- NiO, (001)-oriented film, roughly 8 Å in thickness, outermost Ni sites occupied by Mg: WC net spin moment 0.46 μ_B/atom
- orthorhombic W3O8 [Cmmm]: DFT-PBEsol density of electronic states g(E) within roughly 0.4 eV on either side of the Fermi level 0.325 states/eV per atom
- hexagonal EuAg2Au3 [P6/mmm]: DFT-PBEsol (remark: doubtful) density of electronic states g(E) within roughly 0.4 eV on either side of the Fermi level 0.990 states/eV per atom, spin polarization P close to the Fermi level 59.66 %
- C54 TiGe2 [Fddd]: PET-MAD-S 1.6 (machine-learned potential) V/N 15.9 A^3/atom; vs experimental value: volume 15.97 Å³/atom (diffraction)
- PdSe2 [Pa-3], (010) surface, 6.3 Å film: revPBE vacuum work function 4.77 eV; vs experimental value: PdSe2 (puckered pentagonal layered, Pbca): work function 4.88 eV (film, 20 layers, Kelvin probe force microscopy)
- monoclinic ordered Sn0.5Ge0.5SSe [C2/m], nanosheet, number of layers: 1: r2SCAN+D3(BJ) nearest-neighbor distance averaged over all atoms 2.513 angstrom, thickness between the outermost atoms 3.172 angstrom, cell length a 3.619 angstrom, cell parameter along the b axis 6.275 angstrom
- HfZrO4 [Pmmn], (010) surface, 3.6 Å film: DFT (LDA) EA 3.13 eV
- rhombohedral ScSbSeTe2 [R3m]: DFT (LDA) directionally averaged hole effective mass (harmonic mean) 0.223 m_e, G_Hill 24.53 GPa, modulus of elasticity (Hill average) 60.99 GPa, elastic stiffness constant C11 83.16 GPa, elastic stiffness constant C12 26.71 GPa